Computed values

| formula | space group | case | measured | functional | remark | result |
|---|---|---|---|---|---|---|
| tungstenite (tungsten disulfide) | P6_3/mmc, no. 194 | two-dimensional (2D) nanosheet, 1-layer-thick film | WS2 (P63/mmc): smallest direct gap 1.97 eV (roughly, as the A exciton's energy, at an unstated temperature, by spectroscopic ellipsometry, on exfoliated multilayer flakes) | PBE0@PBE | - | calculated smallest valence-to-conduction band gap at the same k-point 3.064 eV |
| tetragonal tungsten trioxide | P4/ncc, no. 130 | N_{O} (next to 1 W), dopant: N, 8.33% | - | WC | - | cell spin magnetic moment 1 μB; largest single-site spin moment (m_max) 0.218 μB |
| NaCl-type calcium telluride | - | (110) face, film thickness 4.5 Å | - | DFT-HSE06 | - | calculated smallest valence-to-conduction band gap at the same k-point 2.988 eV |
| FeNi | P-6m2, no. 187 | (11-20) face, film thickness 5.0 Å | - | DFT-PBE | - | specific surface energy 2.2 J m⁻² |
| TiPdSi2 | Pmc2_1, no. 26 | (010) face, film thickness 14.3 Å | - | DFT (LDA) | - | work function φ 4.7 eV |
| TaMoS3Se | P3m1, no. 156 | V_{S}^0 (site 2 of 3), supercell of 24 atoms | - | r2SCAN+rVV10 | - | density of states within about 0.4 eV of the Fermi energy 0.390 states/eV per atom |
| TiV2MoO8 | P-1, no. 2 | - | - | CHGNet 0.3.0 (machine-learned potential) | - | modulus of rigidity (Hill average) 57.22 GPa; Young's modulus (Voigt–Reuss–Hill average) 154.1 GPa; largest normal-mode wavenumber at the simulation cell's Brillouin-zone center 676.8 cm⁻¹; ν_VRH 0.347; aggregate compressional wave velocity VP 7.174 km s⁻¹; polycrystalline transverse sound velocity 3.475 km s⁻¹ |
| YPtZn | I4mm, no. 107 | (110) face, film thickness 9.9 Å | - | revPBE | doubtful: it includes the strain energy of another functional's geometry | specific surface energy 0.9 J m⁻² |
| MoSeTe | R3m | sheet, 3 layers | - | HSE06@PBE | - | calculated smallest valence-to-conduction band gap at the same k-point 1.055 eV |
| sodium carbide | I4_1/acd, no. 142 | (110) face, film thickness 4.7 Å | - | DFT-PBE | - | ionization potential (IP) 4.6 eV |
| Al5P3As2 | Imm2 | (100) surface, 7.9 Å film | - | DFT-PBE | doubtful: it includes the strain energy of another functional's geometry | specific surface energy 0.8 J m⁻² |
| TaVRu2 | P4/mmm | - | - | PET-MAD-S 1.6 (machine-learned potential) | - | formation energy -0.3 eV atom⁻¹ |
| rutile-type chromium dioxide | - | - | volume 9.50 Å³/atom (diffraction) | DFT-PBEsol | - | mean atomic volume 9 A^3/atom |
| Pb2TiVO6 | P4/mmm | - | - | SevenNet-l3i5 (machine-learned potential) | - | elastic stiffness constant C44 78.49 GPa |
| NaCl-type silver chloride | - | (001) face, film thickness 10.9 Å | AgCl (Fm-3m): electron affinity 3 eV | DFT-r2SCAN | - | CBM depth below vacuum 4.0 eV |
| PtPdGeSi | P2_1/m, no. 11 | (010) face, film thickness 7.2 Å | - | PET-MAD-S 1.6 (machine-learned potential) | - | specific surface energy 1.3 J m⁻² |
| Hf2SSeTe2 | P3m1 | As substituting for S, 1 in 4 | - | PBE+D3(BJ) | - | density of states within about 0.4 eV of the Fermi energy 0.223 states/eV per atom |
| Cd2ZnTe3 | Imm2, no. 44 | (100) face, film thickness 4.5 Å | - | DFT-r2SCAN | - | mean nearest-neighbor separation 2.642 Å; slab thickness d between the centres of the outermost atoms 2.723 Å; min. internuclear distance 2.564 Å |
| SnGe2SiO8 | P-1, no. 2 | - | - | DFT-PBEsol | - | lattice parameter a 4.474 Å; unit cell dimension b 5.302 Å; c-axis lattice parameter 5.303 Å; calculated density 6.023 g/cm3; mean nearest-neighbor separation 1.844 Å; average distance from Ge to its 6 nearest neighbors 1.906 Å |
| calcium molybdate | - | (001) surface slab, approximately 8 Å thick | - | HSE06@PBE | - | ionization potential (IP) 8.6 eV |
| TiSnS4 | Imma | (110) surface, 7.5 Å film | - | DFT-PBEsol | - | calculated VBM–CBM gap 0.6 eV |
| CdScInO4 | R3m, no. 160 | (11-20) face, film thickness 5.2 Å | - | DFT-PBE | - | specific surface energy 1.0 J m⁻² |
| ordered Hf0.25Zr0.75 | P-6m2, no. 187 | - | - | SevenNet-0 (machine-learned potential) | without LO-TO splitting | highest Γ-point phonon frequency 101 cm⁻¹ |
| TaWMo | Fmm2, no. 42 | (010) face, film thickness 9.2 Å | - | PET-OMat-S (machine-learned potential) | - | specific surface energy 2.8 J m⁻² |